When Ni₅GeS₂ [I4/mmm] is calculated with N12, the density of states within about 0.2 eV of the Fermi level is 0.625 states/eV per atom.
When Ba2Fe2O7 [Fd-3m] is calculated with PBEsol, the net moment is 0.52 μB per atom.
We ran r2SCAN on V₄Ni₃ [P6/mmm] and found that its bulk modulus is 225 GPa.
When BaZrSnO5 [C2/c] is calculated with rigid-ion Morse (force field), the lowest optical phonon at the zone centre (negative if imaginary) is 26.38 cm⁻¹.
We ran MACE-MPA-0 (machine-learned potential) on Cr2Ru3Rh3Hg4 [Pmmm] (remark: without LO-TO splitting) and found that its top optical phonon is 243 cm⁻¹.
When MgNa2SiSe4 [I-42m] is calculated with mBEEF, the calculated band gap is 2.38 eV.
We ran MACE-MPA-0 (machine-learned potential) on BaZrN₂ [R3̄m] and found that its volume is 16.1 Å³ per atom.
When Ti₄NiGaN₂ [P6̄m2] is calculated with WC, the calculated band gap is 0.00 eV.
When FePt3Ni2 [P1] (P1 order) is calculated with r2SCAN, the density of states within about 0.4 eV of the Fermi level is 0.760 states/eV per atom, the spin polarisation near the Fermi level is -55.33 %, the largest spin moment on one atom is 3.396 μB and the energy relative to the C2/m order is -18.10 meV/atom.
We ran r2SCAN on MgIr2CoC [P4/mmm] and found that its bulk modulus is 222 GPa.
When ZnAg₂SiTe₃S [P1] is calculated with PET-OMat-S (machine-learned potential), the volume is 28.1 Å³ per atom.
When PdCu [Pnma] is calculated with mBEEF (remark: doubtful), the density of states within about 0.4 eV of the Fermi level is 0.702 states/eV per atom.
We ran PET-OMAD-S (machine-learned potential) on AlB2-type hafnium diboride [P6/mmm] and found that its volume is 9.8 Å³ per atom. Experiment gives it a volume of 9.90 Å³/atom (diffraction).
When K₂Ge₂F₄ICl [Pm] is calculated with r2SCAN (remark: doubtful), the mean electron mass is 0.99 electron masses.
When Y₄Au₂ZnGa [R3̄m] is calculated with PBEsol, the lowest optical phonon at the zone centre (negative if imaginary) is 38.73 cm⁻¹.
When BaHfSe3 [Amm2] is calculated with SCAN, the energy of formation is -1.79 eV per atom.